HSE06 run on zircon-type HfSiO4, V_Hf-V_O pair, charge -3, spin 1/2, about Cs symmetry, nucleus: O with 1 Si at 1.63 Å and 2 Hf at 2.12 to 2.29 Å, 3.31 Å from the atom with the most spin, mean of 2 alike finished: a_iso(¹⁷O) = -2.80 MHz, ¹⁷O anisotropic hfi parameter (A∥ − a)/2 = -1.27 MHz, atomic spin population (Voronoi partitioning) = 0.015 electrons, net p-electron spin within the atom's projector augmented-wave sphere = 0.005 electrons
HSE06 run on Si, Ti_Si, charge -1, spin 1/2, about D2d symmetry, nucleus: Si with 4 Si at 2.35 to 2.36 Å, 5.95 Å from the atom with the most spin, mean of 4 alike (remark: sensitive to the k-mesh; the isotropic part lacks core polarization) finished: smallest-magnitude principal value of the ²⁹Si hyperfine tensor = 1.54 MHz, median-magnitude eigenvalue of A(²⁹Si) = 1.60 MHz, ²⁹Si principal hyperfine coupling constant of largest magnitude = 2.06 MHz
HISS run on beta-Si3N4 [P6_3/m], C_Si-H_i pair, net spin 1 μB at charge 0 and 0 μB at charge -1, in a metastable form at charge 0 (remark: it has rearranged away from the named sites; one charge is never the lowest (negative U); such values missed their lab check) finished: relaxation energy in charge state 0, from the equilibrium geometry of charge state -1 = 0.99 eV, S_HR in charge state 0, from the geometry of charge state -1 = 12, accepting-mode phonon energy ħΩ for charge state 0, along the 0/-1 configuration coordinate = 76 meV, relaxation energy in charge state -1, from the equilibrium geometry of charge state 0 = 1.04 eV, S_HR in charge state -1, from the geometry of charge state 0 = 11, accepting-mode phonon energy ħΩ for charge state -1, along the 0/-1 configuration coordinate = 85 meV
r²SCAN run on wurtzite Al0.67Sc0.33N alloyed with Ga at 16.7% of the cation sites, (0001) film at 0% biaxial strain, one quasi-random Al24Sc16Ga8N48 cell, single domain (remark: the same calculation in r2SCAN+rVV10 missed its lab check) finished: d33,f along the film normal = 10.14 pm/V
RPBE on rescaled r2SCAN geometries run on CuAl2 [I4/mcm], free-standing 0.49 nm diameter [110] nanowire, 11 atoms per repeat, as Al7Cu4, 300 K, current along the wire (remark: not checked against measurements; partly reconstructed from the ideal cut) finished: ballistic Landauer conductance at μ − E_F = -0.2 eV = 2.23 G₀, ballistic Landauer conductance at μ − E_F = -0.1 eV = 2.38 G₀, ballistic Landauer conductance at μ − E_F = +0.1 eV = 2.08 G₀, ballistic Landauer conductance at μ − E_F = +0.2 eV = 2.25 G₀
B3LYP-D4/C-PCM run on the second intermediate in the aqueous cleavage of the Si-H bond of Si(OSiH3)2(SiH3)-H (a cluster model of silicon's native oxide) by HF2⁻, 3 further explicit waters, etchant at 1 mol/L, associative path; at this point: adduct finished: Si-H bond distance (bond to the leaving group) = 1.484 Å, Si-F bond length (entering group) = 1.836 Å, ∠(new ligand–central atom–leaving group) = 86 deg
scalar-relativistic Hartree-Fock run on two-atom system of uncharged Nb and I in free space, lowest electronic state found, relative to the separate atoms (remark: not checked against measurements) finished: interaction energy at a separation of 1.4 Å = 60.65 eV, interaction energy at a separation of 1.5 Å = 42.01 eV, interaction energy at a separation of 1.6 Å = 28.69 eV, interaction energy at a separation of 1.8 Å = 12.41 eV, interaction energy at a separation of 2 Å = 4.336 eV, interaction energy at a separation of 2.2 Å = 0.374 eV
r2SCAN on r2SCAN+rVV10 geometries run on Ru(0001) slab with an ordered (2×2) overlayer of O adatoms in threefold hcp positions (¼ monolayer), C atom (in C7H9; bonded to H and 2 C, and to Ru of the surface; C-C 1.46 Å, C-surface Ru 2.15 Å) of the adsorbed product of the step Ru(EtCp)2 → Ru(EtCp)* + EtCp*, coverage 0.99 per nm² (remark: the product may have lower forms) finished: C Bader charge (ground state) = -0.09 e, final-state Bader charge of C, including the core-hole charge = -1.15 e, extra electrons in the adsorbate's Bader volumes with the core hole relative to the ground state (overestimate of charge transfer) = 0.90
LAK run on SrBi3 [Pm-3m], r2SCAN structure (remark: without dispersion, so weakly bound layers or chains may lie too far apart) finished: areal ballistic conductance for transport normal to the (001) plane = 0.574 ×10¹⁵ S/m², areal ballistic conductance for transport normal to the (110) plane = 0.567 ×10¹⁵ S/m², areal ballistic conductance for transport normal to the (111) plane = 0.582 ×10¹⁵ S/m²
r²SCAN run on VCoB3 [Cmcm], axes c < a < b finished: a = 2.988 Å, unit cell dimension b = 17.375 Å, c lattice constant = 2.965 Å [experiment: a = 3.04, b = 17.55, c = 2.98 Å (diffraction, on the paper's own axes)]
r2SCAN+rVV10 run on bare copper(111), H2O adsorbed on a full inhibitor layer of methanethiol (bound by MeSH → CH3S* + ½ H2; 6.1 per nm²), 1.48 nm² cell finished: μ_cell(after adsorption) − μ_cell(before adsorption), positive for the positive end outward = -0.17 e Å, work function change ΔΦ on adsorption = 0.20 eV, ΔE_ZPE of adsorption = 0.05 eV, molar entropy of adsorption (harmonic) at 250 °C and 1 bar = -105 J/(mol K)
HSE06-D3(BJ)//r2SCAN+rVV10 run on otherwise clean Ge(001)-2×1 with in-plane strain ε∥ = +1.5%, reaction SiH2* → SiH* + H* (decomposition of an adsorbed fragment; the group's H moves to a surface Ge atom that is bonded to its site) bridging neighbouring atoms of two dimers in one row (Ge and Ge), 2.64 nm² cell (remark: not checked against measurements; a state with two lone dangling bonds may have a lower, spin-polarized form) finished: reaction energy = 0.29 eV
transition-state theory on r2SCAN+rVV10 run on AlN(0001), with NH2 on three in four of the top Al atoms and NH3 on the rest, reaction N-H* + SiMe2(NMe2)2 → N-SiMe2(NMe2)* + HNMe2 (SiMe2(NMe2)2 = bis(dimethylamino)dimethylsilane), 1.00 nm² cell, gas at 10 Pa (remark: not checked against measurements; includes a surface proton's move; the polar slab has an unscreened field) finished: Arrhenius activation energy for desorption of the gaseous product at 250 °C = 0.40 eV, lg(A/s⁻¹), desorption of the gaseous product, T = 250 °C = 15.9, base-10 logarithm of the product desorption rate constant in s⁻¹ at 250 °C = 12.0
r2SCAN-D4//ωB97X-D3(BJ) run on the gas-phase dissociative electron attachment e⁻ + SH(OMe) → S(OMe) + H⁻ (remark: not checked against measurements) finished: thermodynamic threshold (T = 0 K) = 2.46 eV
ωB97M-V/SMD//B3LYP-D4 run on aqueous GeH2(OH)-SiH3 + F⁻ reaction (Ge–Si cleavage, SiGe cluster model), 3 further explicit waters, etchant at 1 mol/L, associative path (remark: this method missed its lab check) finished: G(reactant complex) − G(separated reactants) at 25 °C = 28.9 kJ/mol, ΔG for forming the first intermediate, an adduct, from the separate reactants at 25 °C = 43.8 kJ/mol, relative free energy of the bond-cleaved second intermediate bearing a new group on its center (25 °C, sum of isolated reactants set to zero) = 128.0 kJ/mol, Gibbs free energy change ΔG from the free reactants to the 3rd intermediate (bond broken, central atom bearing a new group) at 25 °C = 130.3 kJ/mol, Gibbs free energy change at 25 °C from the separated reactants to transition state 4 (H-transfer step) = 136.4 kJ/mol, Gibbs energy ΔG of the post-reactive complex relative to the reactants at infinite separation (25 °C) = 17.5 kJ/mol
a collision-limit estimate on r2SCAN-D4//PBE0-D3(BJ) run on gas-phase reaction GeCl2(NMe2)2 → GeCl2(NMe2) + NMe2 (remark: not checked against measurements) finished: log₁₀ of the upper-bound high-pressure-limit rate coefficient in s⁻¹ at 200 °C = -7.4, log₁₀ of the upper-bound high-pressure-limit rate coefficient in s⁻¹ at 300 °C = -2.6, log₁₀ of the upper-bound high-pressure-limit rate coefficient in s⁻¹ at 400 °C = 0.8
LAK on r2SCAN geometries run on amorphous In-Ga-Zn-O (In:Ga:Zn = 1:3:6), Zn atom (bonded to 4 O; 3.06 Å from the defect) at an O vacancy (charge 0; the missing O was bonded to 1 Ga and 3 Zn; nearest metals Zn at 1.5 Å, Zn at 1.6 Å, Zn at 1.9 Å, Ga at 2.6 Å and Zn at 3.1 Å) (remark: such values missed their lab check; a learned potential made the glass; includes a lasting rearrangement of the glass) finished: ⁶⁷Zn C_Q = 15.2 MHz
HSE06-D3(BJ) on r2SCAN+rVV10 geometries run on bilayer of WSSe (Se-W-S from the bottom) on WSe2 sliding from AbA BaB to AbA CbC stacking, sites lettered from the bottom, anions in capitals, strained to a common lattice (remark: not checked against measurements) finished: change in the electrostatic potential rise from the vacuum below to the vacuum above = 5.1 mV, magnitude of ΔP_2D/2 on switching (out-of-plane dipole per unit area) = 0.023 pC/m
ωB97M-V/SMD//B3LYP-D4 with 12 explicit outer waters run on electrode reaction [Co(C3H2O4)(H2O)4]⁺ + e⁻ = [Co(C3H2O4)(H2O)4] in aqueous solution, ligand, in any protonation state: malonate (remark: the method's mean absolute error on like measurements is 0.19 V; a structure keeps a stray imaginary mode) finished: standard reduction potential E° versus the standard hydrogen electrode = 1.31 V
r2SCAN with HSE06 band edges run on A-type La2O3, H_O, on the 1a site with 6 La + 6 O neighbours at a mean 2.94 Å, with the pure elements as reservoirs (remark: a lower state may be missing; not checked against measurements) finished: formation energy (E_F = E_g/2) = 3.68 eV, favoured charge state with the Fermi energy at the middle of the band gap = 1 e
PBE0-D3(BJ) run on gas-phase reaction [ZnHCl]2 → 2 ZnHCl (remark: not checked against measurements) finished: enthalpy of dissociation at 298 K = 75.9 kJ/mol, ΔS of reaction at T = 298 K and p = 1 bar = 131 J/(mol K)
r2SCAN-D4//ωB97X-D3(BJ) run on the gas-phase dissociative electron attachment e⁻ + Nb(NtBu)(OH)3 → Nb(NtBu)(OH)2⁻ + OH (remark: not checked against measurements) finished: thermodynamic threshold (T = 0 K) = 4.42 eV
r²SCAN run on amorphous Ga-Zn oxide (Ga:Zn = 1:5), O atom (bonded to 4 Zn; 3.08 Å from the defect) at an O vacancy holding one H (charge +1; as H on metal; the missing O was bonded to 4 Zn; nearest metals Zn at 1.8 Å, Zn at 1.9 Å, Zn at 1.9 Å, Zn at 2.7 Å and Ga at 3.8 Å) (remark: not checked against measurements; a learned potential made the glass; without the cell's charged background, about 0.2 eV higher per unit of positive charge; with the core hole its sign may differ) finished: O 1s BE shift (initial state only) vs. mean O BE of the defect-free film = 0.03 eV, defect-induced initial-state shift in the O 1s binding energy of the same atom = 0.20 eV
r2SCAN with HSE06 band edges + a hydrogenic model with r2SCAN's band mass run on GaN, Si_Ga (remark: the host's gap may be too narrow; this method missed its lab check) finished: donor level (+1/0) above E_v = 3.19 eV, donor level (+1/0) below E_c = 0.03 eV [experiment: GaN (wurtzite, P63mc): defect level below the conduction band 0.02 eV (for Si, donor, minimum ionisation energy), defect level below the conduction band 29 meV (for Si, donor, infrared spectroscopy)]